At the DFT (PBE) level, rock-salt LiCl in Fm-3m (at 7.5 GPa) shows a Voigt–Reuss–Hill shear modulus of 35.40 GPa, a VRH Young's modulus of 89.11 GPa, an elastic stiffness constant C11 of 114.2 GPa, an elastic stiffness constant C12 of 35.12 GPa and an elastic stiffness constant C44 of 32.88 GPa. When LiCl (B1, Fm-3m) at ambient pressure is measured, the C44 is 24.95 GPa (single crystal, 298 K, adiabatic). When LiCl (Fm-3m) at ambient pressure is measured, the shear modulus is 19.3 GPa and the C11 is 49.27 GPa (single crystal, 295 K). When LiCl (NaCl structure, Fm-3m) at ambient pressure is measured, the Young's modulus is 47.97 GPa (polycrystal, 298 K, Voigt-Reuss-Hill average of single-crystal constants, from single-crystal elastic constants). When LiCl (rock-salt, Fm-3m) at ambient pressure is measured, the C12 is 22.8 GPa (single crystal, 298 K).
According to DFT (PBEsol), ScGaPAs in R3m (fixed InGaPAs cell) has a Voigt–Reuss–Hill shear modulus of 7.77 GPa, a VRH Young's modulus of 22.46 GPa, an elastic stiffness constant C11 of 93.06 GPa, an elastic stiffness constant C12 of 49.37 GPa and an elastic stiffness constant C13 of 53.65 GPa.
According to PET-OMAD-S (machine-learned potential), AlB2-type MgB2 in P6/mmm has a Voigt–Reuss–Hill shear modulus of 121.8 GPa, a VRH Young's modulus of 288.7 GPa, an elastic stiffness constant C11 of 442.8 GPa, an elastic stiffness constant C12 of 77.37 GPa, an elastic stiffness constant C13 of 16.40 GPa and an elastic stiffness constant C33 of 305.5 GPa. Experiment gives it a shear modulus of 115.3 GPa (ceramic, resonant ultrasound spectroscopy) and a Young's modulus of 273.5 GPa (ceramic, resonant ultrasound spectroscopy).
At the DFT (PBEsol) level, MgZnTe2 in P-4m2 shows a Voigt–Reuss–Hill shear modulus of 16.10 GPa, a VRH Young's modulus of 42.96 GPa, an elastic stiffness constant C11 of 70.10 GPa, an elastic stiffness constant C12 of 22.32 GPa and an elastic stiffness constant C13 of 36.10 GPa.
At the DFT (PBEsol) level, ZnSiN2 in R-3m (+1.5% uniaxial strain along [1-100]) shows a Voigt–Reuss–Hill shear modulus of 122.5 GPa, a VRH Young's modulus of 314.5 GPa, a strain-induced change in total energy of 2.479 meV atom⁻¹, a uniaxial stress (+ tensile, − compressive) of 6.707 GPa and a νH of 0.284.
According to PET-OMAD-S (machine-learned potential), antiperovskite Sc3BPb has a Voigt–Reuss–Hill shear modulus of 68.40 GPa, a VRH Young's modulus of 159.7 GPa, an elastic stiffness constant C11 of 191.8 GPa, an elastic stiffness constant C12 of 24.18 GPa, an elastic stiffness constant C44 of 59.70 GPa and a νH of 0.168.
According to PET-OMat-S (machine-learned potential), 4H-Ag in P6_3/mmc has a Voigt–Reuss–Hill shear modulus of 25.59 GPa, a VRH Young's modulus of 70.00 GPa, an elastic stiffness constant C11 of 123.2 GPa, an elastic stiffness constant C12 of 75.31 GPa, an elastic stiffness constant C13 of 64.93 GPa and an elastic stiffness constant C33 of 135.0 GPa. When Ag (Fm-3m) is measured, the Young's modulus is 82.7 GPa (isotropic). When Ag (fcc, Fm-3m) is measured, the shear modulus is 29 GPa.
According to PET-OMat-S (machine-learned potential), TiSiO4 in I-4m2 has a Voigt–Reuss–Hill shear modulus of 88.59 GPa, a VRH Young's modulus of 232.1 GPa, an elastic stiffness constant C11 of 356.1 GPa, an elastic stiffness constant C12 of 122.5 GPa, an elastic stiffness constant C13 of 147.6 GPa and an elastic stiffness constant C33 of 287.3 GPa.
At the PET-OMAD-S (machine-learned potential) level, Cu2SiO3 in Cmc2_1 shows a Voigt–Reuss–Hill shear modulus of 19.03 GPa, a VRH Young's modulus of 51.72 GPa, a νH of 0.359, a polycrystalline longitudinal elastic wave velocity vl of 4.261 km/s, an isotropic aggregate VS of 2.001 km/s and an elastic-constant Debye temperature TD of 294.3 K.
At the DFT (PBEsol) level, beta-BeO shows a Voigt–Reuss–Hill shear modulus of 128.0 GPa, a VRH Young's modulus of 318.1 GPa, an elastic stiffness constant C11 of 329.2 GPa, an elastic stiffness constant C12 of 138.8 GPa and an elastic stiffness constant C13 of 117.4 GPa. In the lab, BeO (P63mc) shows a Young's modulus of 345 GPa (sintered ceramic). In the lab, BeO (wurtzite, P63mc) shows a shear modulus of 167 GPa.
At the MACE-MPA-0 (machine-learned potential) level, BeZnS2 in P-4m2 shows a Voigt–Reuss–Hill shear modulus of 43.78 GPa, a VRH Young's modulus of 111.2 GPa, an elastic stiffness constant C11 of 145.8 GPa, an elastic stiffness constant C12 of 29.41 GPa, an elastic stiffness constant C13 of 63.03 GPa and an elastic stiffness constant C33 of 121.8 GPa.
According to PET-OMAD-S (machine-learned potential), WC-type ZrS has a Voigt–Reuss–Hill shear modulus of 94.81 GPa, a VRH Young's modulus of 232.3 GPa, an elastic stiffness constant C11 of 228.1 GPa, an elastic stiffness constant C12 of 76.30 GPa, an elastic stiffness constant C13 of 95.52 GPa and an elastic stiffness constant C33 of 289.0 GPa.
At the DFT (PBEsol) level, cooperite (PtS) shows a Voigt–Reuss–Hill shear modulus of 33.85 GPa, a VRH Young's modulus of 94.40 GPa, an elastic stiffness constant C11 of 210.8 GPa, an elastic stiffness constant C12 of 66.15 GPa, an elastic stiffness constant C13 of 139.7 GPa and an elastic stiffness constant C33 of 326.8 GPa.
At the GFN1-xTB (tight binding) level, B2NP in Cm shows a Voigt–Reuss–Hill shear modulus of 90.37 GPa, a VRH Young's modulus of 233.7 GPa, a νH of 0.293, a polycrystalline longitudinal elastic wave velocity vl of 10.47 km/s, an isotropic aggregate VS of 5.668 km/s and an elastic-constant Debye temperature TD of 879.1 K.
According to PET-OMAD-S (machine-learned potential), L21 AuAgZn2 has a Voigt–Reuss–Hill shear modulus of 25.81 GPa, a VRH Young's modulus of 72.21 GPa, an elastic stiffness constant C11 of 127.3 GPa, an elastic stiffness constant C12 of 114.8 GPa, an elastic stiffness constant C44 of 59.26 GPa and a νH of 0.399.
At the DFT (PBEsol) level, hexagonal La2O3 in P-3m1 (at 2 gigapascals) shows a Voigt–Reuss–Hill shear modulus of 47.33 GPa, a VRH Young's modulus of 126.8 GPa, an elastic stiffness constant C11 of 228.3 GPa, an elastic stiffness constant C12 of 139.9 GPa and an elastic stiffness constant C13 of 94.67 GPa.